Computed values

Crystal & Symmetry & System & Functional & Remark & Result & observed \\
\hline
wurtzite AlN & P63mc & (11-20) surface, 4.7 Å film & PBE0@PBE & - & computed minimum direct energy gap 3.937 eV & bulk AlN (P63mc): band gap 6.02 eV (298 K, direct) \\
Ir$_{3}$RuO$_{8}$ & Cmmm & - & MACE-MPA-0 (machine-learned potential) & - & VRH shear modulus G 84.76 GPa; Young's modulus (Voigt–Reuss–Hill average) 229.0 GPa & - \\
MgZn4S4Se & Cm & Sb substituting for S (site 2 of 4), 1 in 12 & DFT (PBEsol) & doubtful: the moment doesn't fit the electron count, so bands are partly filled on this k-mesh & computed widest gap in the density of states around E$_{F}$ 1.227 eV; computed gap between the highest occupied and lowest unoccupied levels 0.000 eV & - \\
In2Ga2Te2SeS & Cm & - & r2SCAN+D3(BJ) & - & theoretical density 5.224 g/cc; mean distance to the closest neighbouring atom 2.533 Å; a 17.00 Å; unit-cell parameter b 4.001 Å; c 6.937 Å; lattice angle β of the conventional cell 97.89 degrees & - \\
cubic tin dioxide & Pa-3 & - & DFT (PBEsol) & - & ΔH$_{f}$ -1.44 eV per atom & SnO2 (P42/mnm): formation enthalpy -579 kJ/mol, or -2 eV/atom (298 K) \\
α-germanium selenide & - & 2D form, 2L & rev-vdW-DF2 & - & electron affinity (EA) 3.73 eV & GeSe (Pnma): electron affinity 4.27 eV (ionisation energy less the band gap) \\
Al4BAs5 & Cm & neutral As vacancy (site 2 of 5), 30-atom cell, from the pure elements & r2SCAN meta-GGA & - & ΔE$_{f}$ 3.17 eV & - \\
Sn$_{2}$GeSi$_{5}$ & Cm & substitutional phosphorus impurity at the silicon site (site 8 of 10), on 1 of 30 sublattice sites & DFT (PBEsol) & doubtful & ΔE$_{sub}$ 0.29 eV & - \\
K2PbO3 & Cmcm & - & SevenNet-0 (machine-learned potential) & - & atomic volume 19.8 A^3/atom & K2PbO3 (P63/mcm): volume 15.87 Å³/atom (diffraction) \\
W2Mo2SeS7 & Cm & - & PBE+D3(BJ) & - & computed widest gap in the density of states around E$_{F}$ 0.760 eV; computed gap between the highest occupied and lowest unoccupied levels 0.760 eV & - \\
In3Ga2AsSb4 & R3m & - & PET-OMAD-S (machine-learned potential) & - & elastic stiffness c44 19.55 GPa; Poisson's ratio (Voigt–Reuss–Hill average) 0.289; Vickers hardness H$_{V}$ from an empirical formula 3.258 GPa & - \\
CsCl-type TlCa & - & substitutional hafnium impurity at the calcium site, x_Hf = 6.25% & r2SCAN meta-GGA & - & N(E) within ~0.4 eV of E$_{F}$ 0.484 states/eV per atom & - \\